Simulation summary

RbIrS2 (P63/mmc)
functional: DFT-HSE06
electron effective mass: 0.37 electron masses

Sn<sub>5</sub>SSe<sub>3</sub>Te (R3m)
functional: DFT-PBEsol
volume: 26.6 Å³ per atom

Mg<sub>3</sub>Hg<sub>4</sub>Se<sub>2</sub>Te<sub>5</sub> (R3m), pressurized to 2 GPa
functional: PBEsol+D3
remark: doubtful: the gap is so narrow that the bands may be crossed or inverted
calculated smallest direct gap: 0.091 eV

InYAl<sub>2</sub>N<sub>4</sub> (P3m1), +3% biaxial strain in (0001), no Poisson relaxation
functional: DFT-HSE06
calculated band gap: 2.22 eV

WRe<sub>4</sub>Al (F-43m)
functional: DFT-PBEsol
formation energy: 0.32 eV per atom

Nb<sub>5</sub>WSi<sub>4</sub> (P4/mmm)
functional: PET-OMat-S (machine-learned potential)
volume: 16.1 Å³ per atom

C40 TiSi<sub>2</sub> (P6<sub>2</sub>22), under biaxial strain of -1% in the (10-10) plane
functional: PET-MAD-S 1.6 (machine-learned potential)
volume: 13.6 Å³ per atom
observed: unstrained TiSi2 (Fddd): volume 14.14 Å³/atom (diffraction)

Bi2InO4F (C2/m), -1.6% biaxial strain in the (001) plane
functional: MACE-MPA-0 (machine-learned potential)
energy relative to the unstrained cell: 4.145 meV/atom
mean in-plane stress, positive in tension: -2.968 GPa

VNb2Pt2S10 (P-3m1)
functional: rev-vdW-DF2
formation energy: -0.84 eV per atom

Ca<sub>5</sub>Au<sub>2</sub> (C2/c), under uniaxial strain of -3.6% in the [010] direction
functional: DFT-PBEsol
density of states within about 0.4 eV of the Fermi level: 0.839 states/eV per atom
energy relative to the unstrained cell: 3.337 meV/atom
uniaxial stress, positive in tension: -0.877 GPa

ScSH (P-6m2)
functional: GW (G0W0 from HSE06)
calculated smallest direct gap: 2.290 eV

Li2Ba7Pb2P12O40 (P-1)
functional: vdW-DF-cx
calculated band gap: 4.79 eV